orthorhombic In₂BaTe₂Se₂ (F222) by r²SCAN+rVV10 -> volume 34.5 Å³/atom
orthorhombic Co₂Tm₃Si₃ (Cmcm) by r²SCAN -> volume 17.4 Å³/atom
SrTa2Nb2O6 (P4/mmm) by r²SCAN -> volume 12.7 Å³/atom
hexagonal AuLaO₂ (P6₃/mmc) by r²SCAN -> volume 19.4 Å³/atom
monoclinic Ti₃PbO₇ (P2₁/m) by r²SCAN -> volume 12.2 Å³/atom
Ba7Co6O19 (C2/m) by r²SCAN -> volume 13.2 Å³/atom
monoclinic ZrNa₂S₃ (C2/m) by r²SCAN -> volume 21.0 Å³/atom
rhombohedral Hf₅Y₃N₈ (R-3m) by r²SCAN -> volume 12.5 Å³/atom
monoclinic Au₅Mn₂ (C2/m) by r²SCAN -> volume 16.9 Å³/atom [experiment: volume = 16.67 Å³/atom (diffraction)]
pyrochlore lanthanum hafnium oxide (Fd-3m) by r²SCAN+rVV10 -> volume 14.1 Å³/atom
monoclinic Rb₂AsS₃ (C2/m) by r²SCAN -> volume 34.6 Å³/atom
tetragonal ScInP₂O₈ (I-4m2) by HSE -> volume 10.8 Å³/atom
HfRuGa (P-62m) by r²SCAN -> volume 16.1 Å³/atom
tetragonal CuY₂Sb₄ (P-4m2) by r²SCAN+rVV10 -> volume 25.0 Å³/atom
monoclinic CoCu₈Sr₁₅O₂₄ (C2) by r²SCAN+U -> volume 14.3 Å³/atom
K2HfI6 (C2/m) by r²SCAN+rVV10 -> volume 40.7 Å³/atom
monoclinic PtNb₂S₇ (C2/m) by r²SCAN+D4 -> volume 19.8 Å³/atom
tetragonal BiAl₂As (I-42d) by HSE06+D3 -> volume 25.9 Å³/atom
rhombohedral Cr₃AlMn₂Se₈ (R-3m) by r²SCAN+rVV10 -> volume 21.4 Å³/atom
hexagonal CdPdLa (P-62m) by r²SCAN -> volume 23.9 Å³/atom
monoclinic VBa₂Se₄ (P2₁/m) by r²SCAN -> volume 31.1 Å³/atom
cubic CoY₂Ge₆ (Fm-3m) by r²SCAN -> volume 18.6 Å³/atom
orthorhombic TiO(SO₄) (titanium(IV) oxysulfate) (Pnma) by r²SCAN -> volume 13.7 Å³/atom [experiment: volume = 12.95 Å³/atom (298 K, diffraction)]
tetragonal NiUSb₂ (P4/nmm) by r²SCAN+rVV10 -> volume 21.9 Å³/atom